Calculated properties

| formula | space group | case | theory | remark | result | experiment |
|---|---|---|---|---|---|---|
| orthorhombic HfGe | Pnma, orthorhombic | using the HfSi cell parameters | r²SCAN | - | density of states within about 0.4 eV of the Fermi level 0.228 states/eV per atom; shear modulus (Hill average) 94.36 GPa; Young's modulus (Hill average) 242.1 GPa; Poisson's ratio (Hill average) 0.283; longitudinal speed of sound in a polycrystal 5.030 km/s; transverse speed of sound in a polycrystal 2.767 km/s | - |
| SbF3 | Ama2 | - | HSE06+D3 | - | lattice constant a 7.072 Å; density 4.497 g/cm³; mean distance to the nearest neighbour 1.967 Å | a = 7.26, b = 7.46, c = 4.95 Å (diffraction, on the paper's own axes), density 4.38 g/cm³ |
| rhombohedral In2Ga3N4Sb | R3m, rhombohedral | - | WC | doubtful: it includes the strain energy of another functional's geometry | energy of formation -0.16 eV per atom | - |
| trigonal TiV3Si2C6 | P3m1, trigonal | - | MACE-MPA-0 (machine-learned potential) | - | shear modulus (Hill average) 64.50 GPa; Young's modulus (Hill average) 171.1 GPa; elastic constant C11 288.9 GPa; elastic constant C12 130.8 GPa; elastic constant C13 114.9 GPa; elastic constant C33 204.0 GPa | - |
| monoclinic CuAu6In2 | C2/m, monoclinic | - | r²SCAN | - | energy of formation -0.11 eV per atom | - |
| monoclinic AlInB8P6Sb4 | Pm, monoclinic | -2% axial strain in the [010] direction | r²SCAN | - | energy relative to the unstrained cell 4.554 meV/atom; uniaxial stress, positive in tension -4.459 GPa | - |
| monoclinic Cd2Sn3O8 | C2/m, monoclinic | - | SCAN+rVV10 | doubtful: it includes the strain energy of another functional's geometry | energy of formation -1.70 eV per atom | - |
| orthorhombic NiGaSe2 | Amm2, orthorhombic | - | PBEsol | - | density of states within about 0.4 eV of the Fermi level 0.552 states/eV per atom; energy relative to the I-42d order 11.89 meV/atom | - |
| trigonal CsLiZrF6 | P-31c, trigonal | - | HSE06 | - | energy relative to the P312 order -0.179 meV/atom | - |
| rhombohedral CdMn3Se2Te2 | R3m, rhombohedral | P = 2 GPa | r²SCAN | not the ground state | largest spin moment on one atom 4.436 μB | - |
| hexagonal aluminum monoselenide | P6_3mc, hexagonal | - | r2SCAN+D3(BJ) | - | shear modulus (Hill average) 18.46 GPa; Young's modulus (Hill average) 46.09 GPa; elastic constant C11 100.3 GPa; elastic constant C12 27.11 GPa; elastic constant C13 8.69 GPa | - |
| tetragonal TaPt6Sn | P4/mmm, tetragonal | - | PET-MAD-S 1.6 (machine-learned potential) | - | shear modulus (Hill average) 68.04 GPa; Young's modulus (Hill average) 181.3 GPa; elastic constant C11 273.4 GPa; elastic constant C12 140.7 GPa; elastic constant C13 134.4 GPa; elastic constant C33 256.5 GPa | - |
| rhombohedral Zn2SbNi3O8 | R-3m, rhombohedral | - | rev-vdW-DF2 | not the ground state | net moment 0.36 μB per atom | - |
| monoclinic GdSbO4 | P2/c, monoclinic | - | PET-OMat-S (machine-learned potential) | - | shear modulus (Hill average) 64.03 GPa; Young's modulus (Hill average) 161.3 GPa; Poisson's ratio (Hill average) 0.259; longitudinal speed of sound in a polycrystal 5.266 km/s; transverse speed of sound in a polycrystal 3.002 km/s; elastic Debye temperature 418.6 K | - |
| tetragonal Pt2Pd3Cu | P4/mmm, tetragonal | - | EAM (force field) | - | elastic constant C44 84.58 GPa; Poisson's ratio (Hill average) 0.364; longitudinal speed of sound in a polycrystal 4.323 km/s; transverse speed of sound in a polycrystal 2.000 km/s; elastic Debye temperature 276.4 K | - |
| HgZnSi2O6 | P3m1 | - | mBJ | - | onset of strong absorption (10 per μm) 3.796 eV; reflectance at 589 nm 11.01 %; refractive index at 589 nm 1.989; extinction coefficient at 589 nm 0.083; refractive index at 193 nm 2.020; extinction coefficient at 193 nm 0.487 | - |
| trigonal Co2Ga2Se5 | P-3m1, trigonal | using the Mn2Ga2Se5 cell parameters | HSEsol | - | calculated band gap 0.00 eV | - |
| tetragonal Pt4Cu3Sn | I4/mmm, tetragonal | - | PBEsol | - | bulk modulus 216 GPa | - |
| hexagonal molybdenum phosphide | P6_3/mmc, hexagonal | (0001) plane strained biaxially by +2% | PET-OMat-S (machine-learned potential) | - | volume 14.9 Å³ per atom | unstrained MoP (P-6m2): volume 14.35 Å³/atom (diffraction) |
| CoCu3Al6 | P3m1 | -1% uniaxial strain along [1-100] | PBEsol | - | calculated band gap 0.00 eV | - |
| B2PN | Pm | - | GFN1-xTB (tight binding) | - | volume 12.3 Å³ per atom | - |
| orthorhombic chromium disilicide | Fddd, orthorhombic | - | HSE06 | doubtful: the k-points may have missed a band edge, or a crossing of bands | calculated band gap 0.85 eV | CrSi2 (hexagonal): band gap 0.35 eV (indirect, optical measurements) |
| cubic Cs2LiNF6 | Fm-3m, cubic | - | QSGW | - | calculated smallest direct gap 6.388 eV | - |
| rhombohedral RbLuO2 | R-3m, rhombohedral | - | optB88-vdW | - | calculated band gap 3.30 eV | - |